At the HSE level, LiKSeCl6 in #149 shows a calculated band gap of 3.8 eV.
At the r²SCAN level, Al2PdFe in #123 shows a calculated band gap of 0.0 eV.
According to HSE, silicon(IV) sulfide in #14 has a calculated band gap of 4.3 eV.
According to HSE, IrFeMg2O6 in #146 has a calculated band gap of 1.2 eV.
At the HSE level, ZnSb2 in #96 shows a calculated band gap of 1.4 eV.
According to r²SCAN+U+rVV10, MnHgCl4 in #166 has a calculated band gap of 2.6 eV.
At the GW (G₀W₀@r²SCAN) level, Hg2AgBS4 in #31 shows a calculated band gap of 1.6 eV.
At the r²SCAN+rVV10 level, C6H11NO3 in #4 shows a calculated band gap of 5.6 eV.
According to HSE, VPd2Te6 in #58 has a calculated band gap of 0.0 eV.
According to HSE, RhCuAsO6 in #163 has a calculated band gap of 0.1 eV.
At the GW (G₀W₀@r²SCAN) level, bismuth disulfide in #12 shows a calculated band gap of 1.7 eV. Experimentally, BiS2 (C2/m) has a band gap of 1.1 eV (monoclinic high-pressure phase, powder, UV-Vis-NIR spectroscopy).
At the HSE level, ThMn4Cu3O12 in #204 shows a calculated band gap of 0.0 eV.
According to r²SCAN, TiHfSc2N4 in #10 has a calculated band gap of 0.0 eV.
According to HSE, UKCsF6 in #149 has a calculated band gap of 3.6 eV.
According to r²SCAN, InPd4Nb in #12 has a calculated band gap of 0.0 eV.
According to HSE, Pu2UN4 in #55 has a calculated band gap of 0.9 eV.